crystal & space group & system & functional & remark & result & experiment \\
\hline
Nb₃W & R3̄m, rhombohedral & on the lattice of WMo3 & PBEsol & - & calculated bandgap energy 0.0 eV & - \\
C₃GeSi₃Sn & Cm, monoclinic & +0.5% biaxial strain in the (100) plane & PET-OMat-S (machine-learned potential) & - & strain-induced change in total energy 0.769 meV atom⁻¹; avg. in-plane stress (+ = tension) 1.677 GPa & - \\
Co₂Ge₆IrMn₃ & Cmmm, orthorhombic & - & PBEsol & - & ΔHf -0.2 eV atom⁻¹ & - \\
WSe2 & - & sheet & HSE06@PBE & - & calculated Eg (direct) 2.090 eV & - \\
H₆SnZn & Imma, orthorhombic & - & PBE & - & volumetric mass density 2.654 g cm⁻³; average nearest-neighbor distance 1.831 angstrom; lattice parameter a 6.560 angstrom; lattice constant b 7.338 angstrom; lattice parameter c 9.887 angstrom; mean bond length between the Sn site and its 6 nearest neighbours 1.891 angstrom & - \\
Ge₂O₆Sn & C222, orthorhombic & - & SevenNet-0 (machine-learned potential) & - & volume 19 A^3/atom & - \\
ordered ZnSn₀.₅Ge₀.₅O₃ & R3, rhombohedral & -1.2% biaxial strain in the (0001) plane & PET-OMat-S (machine-learned potential) & - & volume 11 A^3/atom & - \\
Ag₃Pd₃Sn₂ & Pmm2, orthorhombic & on the lattice of Ni3Ag3Sn2 & SCAN & - & N(E) within ~0.2 eV of EF 0.368 states/eV per atom & - \\
Sc4InGaN6 & C2/m & - & PET-OMat-S+D3(BJ) (machine-learned potential) & without LO-TO splitting & top zone-centre optical mode 659 cm⁻¹ & - \\
Cd4S3Se & P3m1 & - & Stillinger-Weber (force field) & - & volume 26 A^3/atom & - \\
ordered Zr₀.₅Ti₀.₅N & C2/m, monoclinic & - & WC & - & N(E) within ~0.4 eV of EF 0.396 states/eV per atom & - \\
LaAlO₃ (lanthanum aluminum oxide) & P3m1, trigonal & - & LDA & - & volume 13 A^3/atom & LaAlO3 (Pm-3m): volume 11.11 Å³/atom (diffraction) \\
ordered MoSSe₀.₇₅Te₀.₂₅ & Pm, monoclinic & - & r²SCAN & - & hole effective mass (harmonic mean over directions) 0.963 m_e & - \\
ZnSnN₂ (zinc tin nitride) & P3m1, trigonal & - & B3LYP & doubtful: the k-mesh, or the interpolation on it, may be too coarse & calculated bandgap energy 0.3 eV & - \\
ZnTe (zinc telluride) & F4̄3m, cubic & - & LDA+U & - & volume 27 A^3/atom & volume 28.22 Å³/atom (diffraction) \\
Ge₂S₅SbV & P3m1, trigonal & - & rev-vdW-DF2 & - & highest spin moment of any atom 1.951 μ_B & - \\